{"formula": "GeO", "sg": "Pnma", "xc": "rev-vdW-DF2", "cell volume per atom [Å³/atom]": 16.1}
{"formula": "rhombohedral lutetium tin selenide Lu₂SnSe", "sg": "R3̄m", "xc": "r²SCAN+D3(BJ)-ATM", "density of states N(E) averaged over approximately E_F ± 0.2 eV [states/eV per atom]": 0.262, "average electron speed at the Fermi level [10⁵ m/s]": 5.465}
{"formula": "triclinic C₈H₇BrO₂", "sg": "P1̄", "xc": "HSE06+D3", "calculated minimum direct band gap [eV]": 3.491}
{"formula": "tetragonal Ga₂AgPSe₂", "sg": "I4̄m2", "case": "under biaxial strain of +1% in the (001) plane", "xc": "r2SCAN", "calculated E_g [eV]": 0.67}
{"formula": "chalcopyrite silver aluminum telluride", "case": "under biaxial strain of -3% in the (100) plane", "xc": "PBEsol", "cell volume per atom [Å³/atom]": 29.1, "lab value": "unstrained AgAlTe2 (I-42d): volume 29.31 Å³/atom (diffraction)"}
{"formula": "rhombohedral Ni₂AgAsO₆", "sg": "R3", "case": "spins antiparallel between neighbouring (101̄1) planes", "xc": "MS-B86bl", "largest local magnetic moment (spin contribution) [μB]": 1.612}
{"formula": "monoclinic C₄H₁₂Cl₂PtS₂", "sg": "P2₁/c", "xc": "r²SCAN+D3(BJ)", "calculated minimum direct band gap [eV]": 2.858}
{"formula": "tetragonal ordered CdSnS₀.₅Te₁.₅", "sg": "P4/mmm", "xc": "HSE06", "calculated E_g [eV]": 0.00}
{"formula": "orthorhombic HgLi₂SiSe₄", "sg": "Aem2", "xc": "PET-OMAD-S (machine-learned potential)", "bulk modulus K [GPa]": 34}
{"formula": "niobium trisulfide-I", "sg": "P1̄", "case": "under biaxial strain of +0.8% in the (001) plane", "xc": "HSE06+D3", "calculated E_g [eV]": 1.19, "lab value": "unstrained NbS3 (P-1): band gap 1.0 eV (photoconduction edge)"}
{"formula": "orthorhombic Nb-W-Al-Rh compound NbWAl₂Rh₂", "sg": "Imm2", "xc": "RPA@r²SCAN", "ΔE_f [eV/atom]": -0.41}
{"formula": "rhombohedral bismuth scandate (BiScO₃)", "sg": "R3c", "xc": "PBEsol", "remark": "doubtful", "effective mass of electrons [m0]": 0.73}